Computed values

We ran r2SCAN+rVV10 on Bi2GeSe4 (R3m) (T/K = 300) and found that its lattice thermal conductivity is 1.6 W/(m K), its phonon thermal conductivity of the isotopically pure crystal is 1.7 W/(m K), its lattice thermal conductivity at a crystallite size of 100 nm is 1.3 W/(m K), its lattice heat diffusivity is 1.1 mm²/s, its volumetric heat capacity at constant volume is 1.48 MJ/(m³ K) and its specific-heat-weighted anharmonic phonon linewidth in percent of frequency is 3.0.
When MnSc2O4 (Fd-3m) (T/K = 300) is calculated with r2SCAN+U, the lattice thermal conductivity is 18 W/(m K), the phonon thermal conductivity of the isotopically pure crystal is 18 W/(m K), the lattice thermal conductivity at a crystallite size of 100 nm is 8.7 W/(m K), the lattice heat diffusivity is 6.9 mm²/s, the volumetric heat capacity at constant volume is 2.61 MJ/(m³ K) and the specific-heat-weighted anharmonic phonon linewidth in percent of frequency is 1.4.
We ran r²SCAN on Sr2ZrSnO6 (P21/c) (at 600 K) and found that its phonon thermal conductivity along the a axis is 2.4 W/(m K), its κ_lat (b axis) is 2.5 W/(m K) and its κL,c is 2.5 W/(m K).
When NiFeO3 (R3) (T/K = 300) is calculated with r2SCAN+U, the lattice thermal conductivity is 12 W/(m K), the phonon thermal conductivity of the isotopically pure crystal is 12 W/(m K), the lattice thermal conductivity at a crystallite size of 100 nm is 7.3 W/(m K), the lattice heat diffusivity is 3.6 mm²/s, the volumetric heat capacity at constant volume is 3.28 MJ/(m³ K) and the specific-heat-weighted anharmonic phonon linewidth in percent of frequency is 1.4.
When MgSnAsP (Cc) (T/K = 300) is calculated with r2SCAN+rVV10, the lattice thermal conductivity is 13 W/(m K), the phonon thermal conductivity of the isotopically pure crystal is 13 W/(m K), the lattice thermal conductivity at a crystallite size of 100 nm is 5.2 W/(m K), the lattice heat diffusivity is 9.0 mm²/s, the volumetric heat capacity at constant volume is 1.45 MJ/(m³ K) and the specific-heat-weighted anharmonic phonon linewidth in percent of frequency is 0.87.
When Zr3Te (I-4) (T/K = 300) is calculated with r²SCAN (remark: metallic, and in good metals electrons carry most of the heat; the lattice part leaves out scattering by electrons, so may be too high), the phonon thermal conductivity along the a axis is 2.7 W/(m K), the κ_lat (b axis) is 2.7 W/(m K) and the κL,c is 4.2 W/(m K).
We ran r²SCAN on La2MgO2Se2 (P-4m2) (T/K = 300) and found that its phonon thermal conductivity along the a axis is 9.1 W/(m K), its κ_lat (b axis) is 9.1 W/(m K) and its κL,c is 2.7 W/(m K).
When YBO3 (Cmcm) (at 600 K) is calculated with r²SCAN, the phonon thermal conductivity along the a axis is 3.4 W/(m K), the κ_lat (b axis) is 3.7 W/(m K) and the κL,c is 5.2 W/(m K).
We ran r²SCAN on Ba3HfSn2O9 (P-3m1) (T/K = 600) and found that its lattice thermal conductivity is 3.7 W/(m K), its phonon thermal conductivity of the isotopically pure crystal is 3.7 W/(m K), its lattice thermal conductivity at a crystallite size of 100 nm is 3.0 W/(m K), its lattice heat diffusivity is 1.3 mm²/s, its volumetric heat capacity at constant volume is 2.75 MJ/(m³ K) and its specific-heat-weighted anharmonic phonon linewidth in percent of frequency is 4.5.
When Tm2O2(CN2) (P-3m1) (T/K = 600) is calculated with r²SCAN, the phonon thermal conductivity along the a axis is 4.5 W/(m K), the κ_lat (b axis) is 4.5 W/(m K) and the κL,c is 3.1 W/(m K).
We ran r2SCAN+rVV10 on Rb2LuScS4 (P-3m1) (at 300 K) and found that its phonon thermal conductivity along the a axis is 5.2 W/(m K), its κ_lat (b axis) is 5.2 W/(m K) and its κL,c is 2.3 W/(m K).
When NaScCl4 (Pbcn) (T/K = 300) is calculated with r2SCAN+rVV10, the phonon thermal conductivity along the a axis is 0.80 W/(m K), the κ_lat (b axis) is 0.78 W/(m K) and the κL,c is 1.2 W/(m K).
When MnB4 (Pnnm) (T/K = 600) is calculated with r²SCAN (remark: metallic, and in good metals electrons carry most of the heat; by PBEsol, their part is 20 W/(m K) at 300 K; the lattice part leaves out scattering by electrons, so may be too high), the phonon thermal conductivity along the a axis is 22 W/(m K), the κ_lat (b axis) is 32 W/(m K) and the κL,c is 26 W/(m K).
We ran r2SCAN+rVV10 on CuCrP2S6 (P21/c) (T/K = 600) and found that its lattice thermal conductivity is 2.2 W/(m K), its phonon thermal conductivity of the isotopically pure crystal is 2.2 W/(m K), its lattice thermal conductivity at a crystallite size of 100 nm is 1.7 W/(m K), its lattice heat diffusivity is 1.1 mm²/s, its volumetric heat capacity at constant volume is 2.01 MJ/(m³ K) and its specific-heat-weighted anharmonic phonon linewidth in percent of frequency is 3.2.
We ran r²SCAN on La2Hf2O5S2 (I4/mmm) (T/K = 600) and found that its phonon thermal conductivity along the a axis is 5.7 W/(m K), its κ_lat (b axis) is 5.7 W/(m K) and its κL,c is 2.5 W/(m K).
We ran r²SCAN on La2CuInS5 (Pnma) (T/K = 300) and found that its phonon thermal conductivity along the a axis is 1.1 W/(m K), its κ_lat (b axis) is 1.8 W/(m K) and its κL,c is 0.98 W/(m K).
We ran r²SCAN on LiAlAs2O7 (C2) (T/K = 300) and found that its phonon thermal conductivity along the a axis is 5.0 W/(m K), its κ_lat (b axis) is 4.5 W/(m K) and its κL,c is 6.0 W/(m K).
We ran r2SCAN+U on FePtSbO6 (P-31c) (at 600 K) and found that its phonon thermal conductivity along the a axis is 7.0 W/(m K), its κ_lat (b axis) is 7.0 W/(m K) and its κL,c is 5.1 W/(m K).
We ran r²SCAN on Cu2ZnSiSe2S2 (C2) (at 300 K) and found that its phonon thermal conductivity along the a axis is 5.7 W/(m K), its κ_lat (b axis) is 5.8 W/(m K) and its κL,c is 5.9 W/(m K).
When NbF4 (I4/mmm) (T/K = 300) is calculated with r2SCAN+rVV10, the phonon thermal conductivity along the a axis is 5.7 W/(m K), the κ_lat (b axis) is 5.7 W/(m K) and the κL,c is 1.8 W/(m K).
When BaNiNpO6 (C2) (T/K = 600) is calculated with r2SCAN+U, the lattice thermal conductivity is 1.6 W/(m K), the phonon thermal conductivity of the isotopically pure crystal is 1.6 W/(m K), the lattice thermal conductivity at a crystallite size of 100 nm is 1.4 W/(m K), the lattice heat diffusivity is 0.64 mm²/s, the volumetric heat capacity at constant volume is 2.50 MJ/(m³ K) and the specific-heat-weighted anharmonic phonon linewidth in percent of frequency is 6.1.
When MnGe2Se4 (R-3m) (T/K = 600) is calculated with r2SCAN+rVV10 (remark: metallic, and in good metals electrons carry most of the heat; the lattice part leaves out scattering by electrons, so may be too high), the lattice thermal conductivity is 1.9 W/(m K), the phonon thermal conductivity of the isotopically pure crystal is 1.9 W/(m K), the lattice thermal conductivity at a crystallite size of 100 nm is 1.6 W/(m K), the lattice heat diffusivity is 1.0 mm²/s, the volumetric heat capacity at constant volume is 1.88 MJ/(m³ K) and the specific-heat-weighted anharmonic phonon linewidth in percent of frequency is 3.5.
In experiments on LiCoO2 (R-3m), the thermal conductivity is 4 W/(m K) (polycrystal, 280 K, steady-state). We ran r2SCAN+U on layered LiCoO2 (T/K = 300) and found that its lattice thermal conductivity is 30 W/(m K), its phonon thermal conductivity of the isotopically pure crystal is 31 W/(m K), its lattice thermal conductivity at a crystallite size of 100 nm is 22 W/(m K), its lattice heat diffusivity is 8.3 mm²/s, its volumetric heat capacity at constant volume is 3.64 MJ/(m³ K) and its specific-heat-weighted anharmonic phonon linewidth in percent of frequency is 1.4.
When Na2PtH4 (I4/mmm) (T/K = 300) is calculated with r²SCAN, the phonon thermal conductivity along the a axis is 4.0 W/(m K), the κ_lat (b axis) is 4.0 W/(m K) and the κL,c is 2.6 W/(m K).